DFT results

SO2 (P212121) (at 2 GPa) was studied in rVV10, where its V/N equals 15.1 A^3/atom. Experimentally, SO2 (Aea2) at ambient pressure has a volume of 18.45 Å³/atom (143 K, diffraction).

Within r²SCAN, Na2LiAg3C6 (R32) is found to have an electron effective mass of 0.41 m0.

Within r²SCAN+rVV10, monoclinic Y7InO12 (yttrium indium oxide) (Pm, No. 6) (remark: doubtful) is found to have a mh* (harmonic average over directions) of 2.299 m0.

monoclinic W2Mo2Se3S5 (Cm, No. 8) was studied in r²SCAN+rVV10+SOC, where its V/N equals 19.1 A^3/atom.

BeCd2HgSe4 (Pmm2) was studied in PET-OMAD-S+D3(BJ) (machine-learned potential), where its incompressibility equals 59 GPa.

Within OFR2, monoclinic Rb2SrCd2O4 (rubidium strontium cadmium oxide) (C2/m, No. 12) is found to have an electron effective mass of 0.41 m0.

Within vdW-DF3-opt1, orthorhombic K2AgSb (potassium silver antimonide) (Cmcm, No. 63) (under uniaxial strain of -1.5% in the [100] direction) is found to have a calculated lowest direct bandgap of 1.317 eV.

tetragonal CuPS3 (P4_2/mnm, No. 136) (+3.6% uniaxial deformation along [001], cell otherwise fixed) was studied in r²SCAN (remark: without LO-TO splitting), where its highest phonon wavenumber at q = 0 (without LO–TO splitting) equals 560 cm^-1.

Within optB86b-vdW, tetragonal BaPdRhGe2 (barium palladium rhodium germanide) (I-4m2, No. 119) (remark: doubtful: it relaxed to a cell whose proportions differ from the given one's by over 8%) is found to have a density of electronic states g(E) within roughly 0.2 eV on either side of the Fermi level of 0.765 states/eV per atom.

Within PBEsol, monoclinic GeO2 (germania) (C2/c, No. 15) is found to have a V/N of 13.5 A^3/atom. Measurements on GeO2 (P42/mnm) find a volume of 9.23 Å³/atom (diffraction).

Cd2Zn2Se3Te (Pm) (+6.75% shear strain between [001] and [010]) was studied in HSE06 (remark: without LO-TO splitting), where its highest phonon wavenumber at q = 0 (without LO–TO splitting) equals 204 cm^-1.

trigonal CsNaZn2P2 (cesium sodium zinc phosphide) (P-3m1, No. 164) was studied in vdW-DF3-opt2, where its mh* (harmonic average over directions) equals 0.186 m0.

tetragonal TiGeO4 (I-4m2, No. 119) (biaxial ε∥ = -1.2%, (001) plane) was studied in PET-OMAD-S+D3(BJ) (machine-learned potential), where its orientation-averaged phonon thermal conductivity at room temperature equals 18.00 W m-1 K-1, its κL (⊥ c, 300 K) equals 20.89 W m-1 K-1, its phonon thermal conductivity along the c-axis at room temperature equals 12.23 W m-1 K-1 and its average κL at room temperature (isotopically pure) equals 18.26 W m-1 K-1.

Within HSE06, tetragonal Ag-Cu-Zn compound Ag2CuZn (P4mm, No. 99) is found to have an elastic Debye temperature θD of 230.3 K.

trigonal InAlWO6 (indium aluminum tungsten oxide) (P-31c, No. 163) was studied in r²SCAN+D3(BJ) (remark: without LO-TO splitting), where its highest phonon wavenumber at q = 0 (without LO–TO splitting) equals 833 cm^-1.

Within HSE03+SOC, hexagonal Ta2NbN3 (tantalum niobium nitride) (P-62c, No. 190) is found to have a calculated energy band gap of 0.00 eV.

Within LDA, BeZnTe2 (I-42d) is found to have an electron effective mass of 0.35 m0.

Within PBEsol, monoclinic Cd-Ga-Al compound Cd2GaAl2 (P2/m, No. 10) is found to have a V/N of 19.4 A^3/atom.

Within PET-OMAD-S (machine-learned potential), orthorhombic AlGa3N2P2 (Amm2, No. 38) is found to have an incompressibility of 116 GPa.

trigonal Pt-Cu-Ag compound PtCu3Ag2 (P-3m1, No. 164) was studied in HSE06, where its C33 equals 195.5 GPa, its C44 equals 34.72 GPa, its VRH Poisson's ratio equals 0.333, its polycrystalline P-wave velocity equals 4.106 km/s, its S-wave velocity of the polycrystalline material equals 2.057 km/s and its elastic Debye temperature θD equals 281.4 K.

Within PBEsol, rhombohedral Ga3In4P3As4 (R3m, No. 160) (under uniaxial strain of +3% in the [0001] direction) is found to have an energy relative to the unstrained structure of 7.557 meV atom⁻¹ and a σ_uniaxial (tensile > 0) of 3.301 GPa.

Within PET-MAD-S 1.6+D3(BJ) (machine-learned potential), wurtzite cadmium selenide is found to have an orientation-averaged phonon thermal conductivity at room temperature of 6.812 W m-1 K-1, a κL (⊥ c, 300 K) of 6.573 W m-1 K-1, a phonon thermal conductivity along the c-axis at room temperature of 7.290 W m-1 K-1 and an average κL at room temperature (isotopically pure) of 6.986 W m-1 K-1. As measured, it has a thermal conductivity of 9 W/(m K) (300 K, approximate), a thermal conductivity of 6.2 W/(m K) (hexagonal, point group 6mm, single crystal, in the basal plane, 293 K) and a thermal conductivity of 6.9 W/(m K) (hexagonal, single crystal, along c, undoped).

CdI2-type nickel dioxide (+1.5% [11-20]/[0001] shear strain) was studied in MACE-MPA-0+D3(BJ) (machine-learned potential) (remark: doubtful: it relaxed to a cell whose proportions differ from the given one's by over 8%), where its lowest zone-center optical phonon frequency (negative if imaginary) equals 435.3 cm^-1.

Within r²SCAN, monoclinic MgGeO3 (magnesium metagermanate) (C2/m, No. 12) is found to have a V/N of 10.8 A^3/atom. In experiments on MgGeO3 (C2/c), the volume is 10.88 Å³/atom (293 K, diffraction).